In the lab, MoGe2 (Pnma) shows a volume of 15.65 Å³/atom (diffraction). r²SCAN+D3(BJ) predicts that β-MoGe2 (I4/mmm) has a volume per atom of 14.8 A^3/atom.
Experiment gives AgCs2NbSe4 (Fddd) a volume of 34.89 Å³/atom (diffraction). r²SCAN gives AgCs<sub>2</sub>NbSe<sub>4</sub> (Fddd, orthorhombic) a volume per atom of 36.2 A^3/atom.
PET-OMat-S (machine-learned potential) predicts that Ag<sub>5</sub>Pt (Pmmm, orthorhombic) has a volume per atom of 17.3 A^3/atom.
HSE gives AuNbTa<sub>2</sub> (P4/mmm, tetragonal) a volume per atom of 17.7 A^3/atom.
mBEEF predicts that Na<sub>3</sub>PSSe<sub>3</sub> (R3m, rhombohedral) has a volume per atom of 24.0 A^3/atom.
rMS-RPBEl predicts that OSc<sub>3</sub>Si (Pm-3m, cubic) has a volume per atom of 16.4 A^3/atom.
In the lab, MgO6Ta2 (P42/mnm) shows a volume of 11.38 Å³/atom (diffraction). SevenNet-l3i5 (machine-learned potential) gives MgO<sub>6</sub>Ta<sub>2</sub> (C2/m, monoclinic) a volume per atom of 12.8 A^3/atom.
vdW-DF3-opt2 gives TaPt5 (C2/m) (+3% biaxial strain in the (001) plane) a volume per atom of 16.0 A^3/atom.
LDA gives S<sub>2</sub>Te (R-3m, rhombohedral) a volume per atom of 23.5 A^3/atom.
In the lab, ZnZr (Pm-3m) shows a volume of 18.56 Å³/atom (diffraction). GGA-PBEsol gives ZnZr (P4/mmm, tetragonal) a volume per atom of 17.8 A^3/atom.
rigid-ion Morse (force field) gives CaO<sub>8</sub>SnSrTi<sub>2</sub> (Cm, monoclinic) a volume per atom of 13.7 A^3/atom.
r²SCAN predicts that BaPdSe (Cmcm, orthorhombic) has a volume per atom of 25.7 A^3/atom.
HSE06+D3(BJ) predicts that S<sub>2</sub>V (P6<sub>3</sub>mc, hexagonal) (remark: doubtful) has a volume per atom of 16.8 A^3/atom.
PET-OMat-S (machine-learned potential) gives Ta5V (P4/mmm) (+3% uniaxial strain along [110]) a volume per atom of 17.6 A^3/atom.
In the lab, Sb2Ti (I4/mcm) shows a volume of 21.42 Å³/atom (293 K, diffraction). optB88-vdW predicts that Sb<sub>2</sub>Ti (I4/mmm, tetragonal) (remark: doubtful: it relaxed to a cell whose proportions differ from the given one's by over 8%) has a volume per atom of 23.8 A^3/atom.
PET-OMAD-S (machine-learned potential) gives TiW (Cmmm, orthorhombic) a volume per atom of 15.6 A^3/atom.
r²SCAN predicts that Al<sub>4</sub>As<sub>4</sub>Ga<sub>2</sub>NP (Cm, monoclinic) has a volume per atom of 20.0 A^3/atom.
GGA-PBEsol gives CSi<sub>6</sub>Sn (Pm, monoclinic) ((100) biaxial strain, ε = -0.75%) a volume per atom of 18.1 A^3/atom.
Experiment gives AgSe2Tl (P-31m) a volume of 28.01 Å³/atom (diffraction). HSE predicts that chalcopyrite AgSe<sub>2</sub>Tl has a volume per atom of 29.3 A^3/atom.
LDA predicts that 1T-VSe2 (P-3m1) (+1% uniaxial strain along [0001]) (remark: doubtful) has a volume per atom of 18.3 A^3/atom.
When unstrained O2Si (Cc) is measured, the volume is 14.74 Å³/atom (diffraction). GGA-PBEsol predicts that O<sub>2</sub>Si (Cc, monoclinic) ((010) biaxial strain, ε = +1.6%) has a volume per atom of 15.9 A^3/atom.
GGA-PBEsol gives Ti3ZnIn2 (P4/mmm) a volume per atom of 17.2 A^3/atom.
r²SCAN+rVV10 gives CoAsO4 (C2/m) (+1.2% biaxial strain in the (100) plane) a volume per atom of 10.4 A^3/atom.
AM05+SOC gives Ge<sub>4</sub>Si<sub>7</sub>Sn (P3m1, trigonal) a volume per atom of 22.1 A^3/atom.
r²SCAN+D3(BJ) predicts that Br<sub>5</sub>CsMgRb<sub>2</sub> (Immm, orthorhombic) ((100) biaxial strain, ε = +0.75%) has a volume per atom of 36.8 A^3/atom.
r²SCAN+SOC predicts that AsHfP<sub>2</sub>Ta<sub>2</sub> (Amm2, orthorhombic) has a volume per atom of 17.1 A^3/atom.
r²SCAN gives Br<sub>4</sub>Cs<sub>2</sub>InK (P2/m, monoclinic) (at a pressure of 3 GPa) a volume per atom of 36.5 A^3/atom.
r²SCAN gives Mn2RuC6As6 (P-31m) a volume per atom of 22.0 A^3/atom.
In the lab, TiAg (P4/mmm) shows a volume of 17.17 Å³/atom (diffraction). r²SCAN gives TiAg (P4/mmm) a volume per atom of 16.8 A^3/atom.
PET-OMat-S (machine-learned potential) gives SrPdZn4 (P-6m2) a volume per atom of 19.0 A^3/atom.
r²SCAN predicts that Au<sub>3</sub>Hf<sub>2</sub>Rh (P4mm, tetragonal) has a volume per atom of 17.8 A^3/atom.
GGA-PBEsol predicts that Pb2ZnSnS4 (Pmm2) has a volume per atom of 23.0 A^3/atom.